{"compound": "NbMnBiO6", "space_group": "P312, no. 149", "system": "pH: 0", "method": "a Pourbaix diagram (r2SCAN, with tabulated energies of ions and oxides)", "largest driving force to decompose in water at pH 0 from 1.23 to 1.8 V [eV per atom]": 0.11, "largest share of its atoms other than O and H that dissolve or leave as gas at pH 0 from 1.23 to 1.8 V [%]": 33, "volume of the solids with oxygen that it turns into where it is least stable at pH 0 from 1.23 to 1.8 V, over its own": 0.8}